| formula | symmetry | case | theory | remark | result | measured |
|---|---|---|---|---|---|---|
| Ti8N4O | P-4m2 | neutral N vacancy (site 1 of 3), 26-atom cell | TM | - | density of states N(E) averaged over approximately EF ± 0.4 eV 0.640 states/eV per atom | - |
| AlB2-type chromium diboride | - | - | PBEsol+SOC | - | density of states N(E) averaged over approximately EF ± 0.4 eV 0.720 states/eV per atom; largest atomic spin magnetic moment 1.148 μ_B; maximum on-site orbital magnetic moment (absolute value) 0.017 μ_B | ordered moment 0.5 μB (for Cr, in a cycloidal order, by neutron scattering, on a very thin sample) |
| Ca2AgZn5 | P21/m, #11 | Ag_{i}^0 defect, 32-atom host supercell | TM | - | density of states N(E) averaged over approximately EF ± 0.4 eV 0.464 states/eV per atom | - |
| Pd3Cu5 | Cmmm | neutral Cu vacancy (site 3 of 3), 32-atom cell | PBEsol | - | density of states N(E) averaged over approximately EF ± 0.4 eV 0.603 states/eV per atom | - |
| TiNbCAs | P-3m1, #164 | C_{Ti}^0 defect, 32-atom host supercell | r2SCAN+rVV10 | - | density of states N(E) averaged over approximately EF ± 0.4 eV 0.365 states/eV per atom | - |
| Cu2NiSiO5 | C2/m, #12 | Ni_{i}^0 defect, 36-atom host supercell | PBEsol | doubtful: the moment doesn't fit the electron count, so bands are partly filled on this k-mesh | density of states N(E) averaged over approximately EF ± 0.4 eV 0.352 states/eV per atom; DOS spin polarization near EF -5.33 %; total spin moment ms of the cell 9.773 μ_B; largest atomic spin magnetic moment 1.548 μ_B | - |
| CoCuAl4 | P3m1 | Si substituting for Al (next to 9 Al and 3 Cu), 1 in 16 | r²SCAN | - | density of states N(E) averaged over approximately EF ± 0.4 eV 0.410 states/eV per atom; DOS spin polarization near EF -22.04 %; total spin moment ms of the cell 3.738 μ_B; largest atomic spin magnetic moment 1.070 μ_B | - |
| Sc3TiFe8 | R3m | - | PBEsol | doubtful | density of states N(E) averaged over approximately EF ± 0.4 eV 0.873 states/eV per atom; DOS spin polarization near EF -0.24 %; largest atomic spin magnetic moment 1.664 μ_B | - |
| FeGaGe | Fddd, #70 | Sn_{Ge} defect, substitution level 1/12 | HSE06 | - | density of states N(E) averaged over approximately EF ± 0.4 eV 0.303 states/eV per atom; DOS spin polarization near EF -4.74 %; total spin moment ms of the cell 21.26 μ_B; largest atomic spin magnetic moment 2.283 μ_B | - |
| Sc2ZnAl3 | P63/mmc, #194 | - | HISS | - | density of states N(E) averaged over approximately EF ± 0.4 eV 0.519 states/eV per atom | - |
| Hf3Si2 | P4/mbm | Pd substituting for Si, 1 in 12 | PBEsol | - | density of states N(E) averaged over approximately EF ± 0.4 eV 0.710 states/eV per atom | - |
| Cu3SbSe4 | I-42m, #121 | - | HSE12 | - | density of states N(E) averaged over approximately EF ± 0.4 eV 0.064 states/eV per atom | - |
| Al5N4As | Cm, #8 | Si_{Al} defect (next to 4 N), substitution level 1/15 | HSE06 | - | density of states N(E) averaged over approximately EF ± 0.4 eV 0.055 states/eV per atom | - |
| Zr2TaSi2 | P4/mbm, #127 | - | HSE06 | doubtful: the average over energy may be far from the value at the Fermi level itself, and can even change the other way | density of states N(E) averaged over approximately EF ± 0.4 eV 0.344 states/eV per atom | - |
| Pt5SnSb | P4/mmm | - | r²SCAN | - | density of states N(E) averaged over approximately EF ± 0.4 eV 0.357 states/eV per atom | - |
| LaPdGe2 | Cmcm, #63 | - | optB88-vdW | - | density of states N(E) averaged over approximately EF ± 0.4 eV 0.436 states/eV per atom | - |